Calculations on a (100)-oriented surface of CaAs₂P [P-1] with DFT-r2SCAN yield an ionization potential of 3.62 eV.
With DFT-r2SCAN, we obtain for a (110)-oriented surface of ZnGaAlO₄ [Imma] an ionization potential of 6.25 eV.
With DFT-r2SCAN, we obtain for a (0001)-oriented surface of InGeTe [R-3m] an ionization potential of 5.32 eV.
Calculations on a (10-14)-oriented surface of alpha-NaFeO2-type SrHfN₂ with r2SCAN+rVV10 yield an ionization potential of 2.99 eV.
With DFT-r2SCAN, we obtain for a (110)-oriented surface of chalcopyrite Ga₀.₅Al₀.₅As an ionization potential of 5.40 eV.
With DFT-r2SCAN, we obtain for a (100)-oriented surface of NaCl-type lutetium(III) nitride an ionization potential of 3.27 eV.
With DFT-r2SCAN, we obtain for a (111)-oriented surface of ceria (ceric oxide) [Fm-3m] an ionization potential of 6.57 eV. In the lab, CeO2 (Fm-3m) shows an ionisation energy of 7.55 eV (film, (111) face, photoelectron spectroscopy).
Calculations on a (110)-oriented surface of iron mononitride [F-43m] with DFT-r2SCAN yield an ionization potential of 4.37 eV.